formula, space group, system, theory, remark, result, expt.
InMnF3 (100) surface, "Ama2, orthorhombic", d_slab = 4.1 Å, HSEsol, not the ground state, maximum site-projected spin moment 4.249 Bohr magnetons, -
Mn2CoS3O3, "Cm, monoclinic", -, r2SCAN+rVV10, -, "maximum site-projected spin moment 2.748 Bohr magnetons; E_mix (ref. Mn2CoO6 and Mn2CoS6, both C2/m) 126.0 meV per atom", -
KIrF6, -, "thin film exposing the (11-20) face, thickness ≈ 8 Å, indices referred to the ordered cell, Cl substituted for the outermost F", HISS, -, maximum site-projected spin moment 1.106 Bohr magnetons, -
monoclinic FeAsO4 (010) surface, "P21/c, monoclinic", d_slab = 12.2 Å, GGA-PBEsol, not the ground state, maximum site-projected spin moment 3.778 Bohr magnetons, -
inverse perovskite Ti3InN, -, "Ca incorporated on the In sublattice (Ca(In)), substituted fraction x = 1/8", r2SCAN+D3(BJ)-ATM, -, maximum site-projected spin moment 0.150 Bohr magnetons, -
Mn3ReO6, "P21/c, monoclinic", -, r²SCAN, not the ground state; doubtful, maximum site-projected spin moment 4.249 Bohr magnetons, "ordered moment = 4.5 μB (for Mn, the largest, on the perovskite's A sites, at 10 K, by neutron diffraction, on a powder)"
Ag2Cr2SiS6 (010) surface, "C2/m, monoclinic", d_slab = 10.2 Å, r2SCAN+rVV10, not the ground state, maximum site-projected spin moment 2.855 Bohr magnetons, -
RbLiRhF6 (11-20) surface, "P312, trigonal", d_slab = 7.9 Å, GGA-PBEsol, -, maximum site-projected spin moment 0.632 Bohr magnetons, -